First-principles data

[rVV10] SrGeBr4 (C2), Ga substituting for Ge, 1 in 6: net spin magnetic moment per cell = 1 μ_B, maximum local spin moment = 0.311 μ_B
[DFT (PBEsol)] Ba1 F6 Ni1 Sr1 (P3m1): magnetic moment = 0.22 Bohr magnetons per atom
[WC] Au2 Sn1 (1 0 1) (I4/mmm), 13.6 Å thick film: density of states within about 0.2 eV of the Fermi energy = 0.342 states/eV per atom
[hybrid DFT (HSE06)] P3 Sb1 Ti1 (Pm): bulk modulus B_0 = 93 GPa
[DFT (r2SCAN)] Al1 Ru4 Ti3 (Pmmm): average volume per atom = 14.1 Å³ per atom
[HSE12s] C49 ZrSi2: density of states within about 0.2 eV of the Fermi energy = 0.191 states/eV per atom
[hybrid DFT (HSE06)] Ca2Zn3Ge (Pmc21), (110) surface, 11.4 Å film: calculated energy band gap = 0.00 eV
[DFT (r2SCAN)] Cd5 O6 Zn1 (C2/m): unit cell dimension a = 5.679 Å, lattice constant b = 9.860 Å, c-axis length = 5.672 Å
[PET-MAD-S 1.6 (machine-learned potential)] Al3 Ga4 Sb7 (P1), neutral Al antisite on the Ga site (AlGa) (site 2 of 2), 28-atom cell, μ_i = μ_i(pure element): defect formation energy = -0.03 eV
[DFT (r2SCAN)] As1 Na3 S4 (Pmn21): formation energy from the elements = -0.89 eV/atom
[rev-vdW-DF2] ordered VMoGe1.5Si2.5 (Amm2), substitutional Ti impurity at the vanadium site (Ti_V) (next to 3 Ge and 7 Si), 1 out of 6: density of states within about 0.4 eV of the Fermi energy = 0.360 states/eV per atom
[hybrid DFT (HSE06)] Ag1 Sc1 Zn2 (Fm-3m), neutral Sc antisite on the Ag site (ScAg), 32-atom cell, μ_i = μ_i(pure element) (remark: doubtful: it includes the strain energy of another functional's geometry): defect formation energy = 0.18 eV
[optB86b-vdW] F6 Mg1 Sn1 (R-3), substitutional Sb impurity at the Sn site (SbSn), 1 out of 4: net spin magnetic moment per cell = 1 μ_B
[mBEEF] Cd3AsCl2Br (Pm), S substituting for Cl (2-fold site), 1 in 8: calculated largest energy gap near the Fermi level = 0.935 eV, calculated energy gap between occupied and unoccupied states = 0.000 eV
[hybrid DFT (HSE06)] Al1 Ga2 N3 (Pm), substitutional Hg impurity at the Al site (HgAl) (site 2 of 2), 1 out of 8: calculated largest energy gap near the Fermi level = 2.909 eV, calculated energy gap between occupied and unoccupied states = 0.000 eV [measured: Al1 Ga2 N3 (alloy, P63mc): band gap 4.09 eV (film, photoluminescence peak)]
[optB88-vdW] ordered In0.5Ga0.5S0.5Te0.5 (R3m), sheet, 2 monolayers (remark: doubtful): EA = 5.37 eV
[DFT (r2SCAN)] Au2 Ba1 Ga1 Mg1 (1 0 0) (I-4m2), 4.4 Å thick film: workfunction = 2.61 eV
[hybrid DFT (HSE06)] As1 Sn1 Te3, substitutional P impurity at the As site (PAs) in a sheet, 1 out of 7 (remark: doubtful: the cells may differ in a second way, such as a distortion that only some of them made, so their differences needn't come from the stated change): workfunction = 5.06 eV
[mBEEF] Fe4 La1 O12 Sr3 (Im-3m), neutral C interstitial defect (C_i), 40-atom cell, μ_i = μ_i(pure element) (remark: doubtful: it includes the strain energy of another functional's geometry): defect formation energy = 1.77 eV
[DFT (r2SCAN)] C2 N3 Sc8 (C2/m): formation energy from the elements = -1.30 eV/atom
[HSE12] In3Ga2As3Sb2 (F222): calculated largest energy gap near the Fermi level = 0.510 eV, calculated energy gap between occupied and unoccupied states = 0.510 eV
[SG4] MgLaAg (P-62m): density of states within about 0.4 eV of the Fermi energy = 0.964 states/eV per atom
[DFT (PBEsol)] As1 Np1 S1 (1 0 0) (P4/nmm), 3.8 Å thick film: density of states within about 0.2 eV of the Fermi energy = 2.582 states/eV per atom, near-E_F spin polarization = 96.41 %, maximum local spin moment = 3.321 μ_B
[r2SCAN+D3(BJ)] Ca1 Cu1 Sc1 Se3 (P21/m), neutral Li interstitial defect (Li_i), 24-atom cell, μ_i = μ_i(pure element): defect formation energy = -0.63 eV